First-principles data

r2SCAN+rVV10 run on ruthenium trioxide [P6_322], sulfur substituting for oxygen, sublattice concentration 1/18 finished: density of states within about 0.4 eV of the Fermi energy = 0.484 states/eV per atom
r²SCAN run on RbK2NbO4 [I-42m] (remark: doubtful) finished: hole conductivity effective mass (directional harmonic mean) = 3.929 m0
r²SCAN run on B1 magnesium telluride finished: cell volume per atom = 26.3 Å³/atom [observed: MgTe (P63mc): volume 32.42 Å³/atom (diffraction)]
MS0 run on MgSi2O5(001) slab [Cmcm], film 19.2 angstroms in thickness finished: electron affinity χ = 3.37 eV
PBEsol run on palladium diselenide, thin film exposing the (11-20) face, t ≈ 8 Å, outermost Pd atoms replaced with Sn (remark: doubtful) finished: work function Φ = 4.31 eV
r2SCAN+D3(BJ) run on Na2ZrGe2SO6 [P1], two dopants in close proximity (remark: doubtful: the reference from which the result counts may be unsound) finished: defect pairing energy (negative when pairing is favourable) = 0.212 eV
HSE06 run on SrCa2In4O9 [R32] finished: formation energy = -2.09 eV per atom
TM run on TiNbRh6In4 [I4/mmm] finished: cell volume per atom = 16.2 Å³/atom
PBEsol run on Zr2Ta2MoC5(010) slab [Imm2], film 9.0 angstroms in thickness finished: surface energy γ = 1.63 J m-2
HSE06 run on SnZnTe2, neutral tellurium vacancy (next to 3 Sn) in a sheet, relative to the pure elements, supercell of 36 atoms (remark: doubtful: it includes the strain energy of another functional's geometry) finished: defect formation enthalpy ΔH_f = 2.17 eV
LDA run on ScGe2TaO8 [I-4], neutral antisite tantalum on the germanium sublattice (site 1 of 2), relative to the pure elements, supercell of 24 atoms (remark: doubtful: it includes the strain energy of another functional's geometry) finished: defect formation enthalpy ΔH_f = -2.22 eV
r²SCAN run on SrCa2MgAu4(10-10) slab [R-3m], film 4.3 angstroms in thickness finished: average nearest-neighbour interatomic distance = 2.888 Å, vertical distance between the film's topmost and bottommost nuclei = 4.556 Å, shortest interatomic distance d_min = 2.699 Å
WC run on Ni2As [Fm-3m] finished: density of states within about 0.4 eV of the Fermi energy = 0.816 states/eV per atom
vdW-DF3-opt2 run on GeS2 [Pc], Te substituting for S (site 7 of 12), 1 in 24 finished: calculated largest energy gap near the Fermi level = 1.870 eV, calculated occupied-unoccupied gap = 1.870 eV [observed: undoped GeS2 (amorphous): optical gap 3.2 eV (298 K, approximate)]
HSE06 run on KEuPdO3(100) slab [C2/m], film 18.9 angstroms in thickness (remark: doubtful: it includes the strain energy of another functional's geometry) finished: surface energy γ = 0.62 J m-2
HSE06 run on Ni2CuIn2 [P-3m1], Co substituting for Cu, 1 in 6 (remark: doubtful) finished: total spin magnetic moment of the cell = 2.512 μB